Simulation summary

## B2 Fe5 Si1 (space group I4/mcm, tetragonal)
DFT (r2SCAN) results
shear modulus: 126 GPa
elastic modulus: 314 GPa

## Cu1 Ga1 O4 Sc1 (space group P2/m, monoclinic)
DFT (r2SCAN) results
maximum magnetic moment on an individual atom: 0.66 Bohr magnetons
saturation magnetic polarisation J$_s$: 0.00 T
min(E$_{non}$-FM) − E$_{FM}$: -9 meV per magnetic atom

## LaNi4Rh (space group Cmmm), (221) surface
DFT (r2SCAN) results
E$_{surf}$: 1.83 J m-2

## rhodium aluminide(0 1 0) slab (space group Pnma, orthorhombic)
DFT (r2SCAN) results
E$_{surf}$: 1.63 J m-2

## Cu1 In1 S4 Ta2 (space group P3m1, trigonal)
r2SCAN+rVV10 results
net spin moment: 0.00 μ_B/atom

## CsLuF4 (space group Pmma)
DFT (r2SCAN) results
net spin moment: 0.00 μ_B/atom

## Hf3Tl2C2 (space group P-3m1)
DFT (r2SCAN) results
density: 12.97 g/cm^3
cohesive energy: 6.18 eV atom⁻¹
DOS at the Fermi level: 0.307 per eV per atom

## wadeite-type K$_2$HfSi$_3$O$_9$
hybrid DFT (HSE06) results
net spin moment: 0.00 μ_B/atom

## Sc2PdSn (space group Fm-3m)
DFT (PBEsol) results
shear modulus: 27 GPa
elastic modulus: 74 GPa

## Ba5 F21 Mo4 O9 Ta1 (space group P1, triclinic)
DFT (r2SCAN) results
shear modulus: 25 GPa
elastic modulus: 61 GPa

## X2-YSO (space group C2/c, monoclinic)
hybrid DFT (HSE06) results
calculated minimum direct energy gap: 6.48 eV
density: 4.41 g/cm^3
E$_{compound}$ − E$_{competing}$ phases: -34 meV atom⁻¹
expt.: optical gap = 6.69 eV (8 K), density = 4.44 g/cm³ (monoclinic C2/c, single crystal)

## Nb4Pt4In3Ga (space group I-42m), (110) surface
r2SCAN+rVV10 results
E$_{surf}$: 2.36 J m-2